DFT results

Within PBE, ordered TiSi0.5Ge0.5 [C2/m] (+2% biaxial (001) strain at constant perpendicular cell length) (remark: doubtful) is found to have a mean Fermi velocity of 3.592 10⁵ m/s.
L12 Ag3Au [Pm-3m] was studied in r2SCAN (remark: doubtful), where its mean Fermi velocity equals 11.03 10⁵ m/s.
TiNbN2 [P4/mmm] was studied in PBE (remark: doubtful), where its mean Fermi velocity equals 7.607 10⁵ m/s.
TaNbP2 [P-6m2] (+0.75% biaxial strain in the (0001) plane) was studied in PBEsol+SOC, where its mean Fermi velocity equals 3.364 10⁵ m/s.
Experimentally, CdSe (P63mc) has a shear modulus of 15.29 GPa (polycrystal, 295 K, from pulse-echo speeds of sound) and a Young's modulus of 42.17 GPa (polycrystal, 295 K, from pulse-echo speeds of sound). Within PBEsol, CdSe [Fm-3m] is found to have a mean Fermi velocity of 4.424 10⁵ m/s, a shear modulus (Hill average) of 30.72 GPa, a Young's modulus (Hill average) of 80.72 GPa, an elastic constant C11 of 125.3 GPa, an elastic constant C12 of 45.76 GPa and an elastic constant C44 of 25.82 GPa.
Within PBEsol, half-Heusler ErNiSb is found to have a mean Fermi velocity of 0.944 10⁵ m/s and a largest spin moment on one atom of 2.629 μB.
Within PBE, NiCu [P-6m2] is found to have a mean Fermi velocity of 3.614 10⁵ m/s.
Within LDA, AuLi [Pm-3m] (lattice parameters set to PdLi values) (remark: doubtful) is found to have a mean Fermi velocity of 8.811 10⁵ m/s.
Within LDA, bcc Ag is found to have a mean Fermi velocity of 13.97 10⁵ m/s, an elastic constant C11 of 126.7 GPa, an elastic constant C12 of 139.1 GPa and an elastic constant C44 of 76.18 GPa.
PdTeSe [P3m1] (-1.5% biaxial strain in the (0001) plane) was studied in rSCAN (remark: doubtful), where its mean Fermi velocity equals 6.113 10⁵ m/s.
HgSnSeTe [R3m] was studied in PBEsol (remark: doubtful), where its mean Fermi velocity equals 8.062 10⁵ m/s.
InAl2 [I4/mmm] (at 8 GPa) was studied in PBE (remark: doubtful), where its mean Fermi velocity equals 11.77 10⁵ m/s.
NiAg [R-3m] (uniaxially strained by +0.5% along [0001]) was studied in PBE, where its mean Fermi velocity equals 3.123 10⁵ m/s.
Within optB88-vdW, TaN [P63/mmc] (remark: doubtful) is found to have a mean Fermi velocity of 4.723 10⁵ m/s.
Within PBE, WC-type VN is found to have a mean Fermi velocity of 2.536 10⁵ m/s.
YCl [R-3m] was studied in rev-vdW-DF2, where its mean Fermi velocity equals 0.918 10⁵ m/s.